DFT results

[rev-vdW-DF2] AlGaPSb (Pmm2) (remark: without LO-TO splitting): highest phonon wavenumber at q = 0 (without LO–TO splitting) = 388 cm^-1
[DFT-PBEsol] AsGa (F-43m), fixed GaP cell (remark: without LO-TO splitting): highest phonon wavenumber at q = 0 (without LO–TO splitting) = 305 cm^-1 [experiment: unstrained AsGa (F-43m): highest zone-centre phonon = 269.1 cm⁻¹ (polycrystal, 295 K, micro-Raman)]
[rVV10] O2SnZn (P4mm) (remark: without LO-TO splitting): highest phonon wavenumber at q = 0 (without LO–TO splitting) = 500 cm^-1
[PET-OMAD-S (machine-learned potential)] Mg3SSe5Zn3 (P3m1) (remark: without LO-TO splitting): highest phonon wavenumber at q = 0 (without LO–TO splitting) = 334 cm^-1
[rigid-ion Morse (force field)] GeO4Sn (Cmmm), sheared by +3.6% between the [001] and [010] axes (remark: without LO-TO splitting): highest phonon wavenumber at q = 0 (without LO–TO splitting) = 919 cm^-1
[DFT-PBEsol] LaScO3 (P3m1) (remark: without LO-TO splitting): highest phonon wavenumber at q = 0 (without LO–TO splitting) = 576 cm^-1
[DFT-PBEsol] zinc-blende CdSe (F-43m) (remark: without LO-TO splitting): highest phonon wavenumber at q = 0 (without LO–TO splitting) = 167 cm^-1 [experiment: zone-centre TO phonon = 169 cm⁻¹ (zincblende, 300 K)]
[PET-OMat-S (machine-learned potential)] LiAlTe2 (R-3m) (remark: without LO-TO splitting): highest phonon wavenumber at q = 0 (without LO–TO splitting) = 326 cm^-1
[PET-OMAD-S (machine-learned potential)] NbP (P-6m2), -2.25% biaxial strain in (10-10), no Poisson relaxation (remark: without LO-TO splitting): highest phonon wavenumber at q = 0 (without LO–TO splitting) = 404 cm^-1 [experiment: unstrained NbP (non-centrosymmetric body-centred tetragonal (NbAs type), I41md): highest zone-centre phonon = 389.2 cm⁻¹ (single crystal, 300 K, polarized micro-Raman)]
[DFT (r2SCAN)] O3SiZn (Imm2), initially of Imm2 symmetry (remark: without LO-TO splitting): highest phonon wavenumber at q = 0 (without LO–TO splitting) = 904 cm^-1
[GFN1-xTB (tight binding)] MoN3Ti4 (P63/mmc) (remark: without LO-TO splitting): highest phonon wavenumber at q = 0 (without LO–TO splitting) = 432 cm^-1
[DFT-PBE] Al2GaInP4 (P-42m) (remark: without LO-TO splitting): highest phonon wavenumber at q = 0 (without LO–TO splitting) = 410 cm^-1
[PBE+D3(BJ)] InGaS2 (P-6m2), +3% biaxial strain in the (0001) plane (remark: without LO-TO splitting): highest phonon wavenumber at q = 0 (without LO–TO splitting) = 312 cm^-1
[DFT (r2SCAN)] O2Si (Imma) (remark: without LO-TO splitting): highest phonon wavenumber at q = 0 (without LO–TO splitting) = 1260 cm^-1 [experiment: O2Si (P42/mnm): highest zone-centre phonon = 966.2 cm⁻¹ (Raman)]
[SevenNet-l3i5 (machine-learned potential)] AlO3Ti (R3c) (remark: without LO-TO splitting): highest phonon wavenumber at q = 0 (without LO–TO splitting) = 642 cm^-1
[Stillinger-Weber (force field)] CdHgS2 (P-4m2), fixed CdHgSe2 cell (remark: without LO-TO splitting): highest phonon wavenumber at q = 0 (without LO–TO splitting) = 332 cm^-1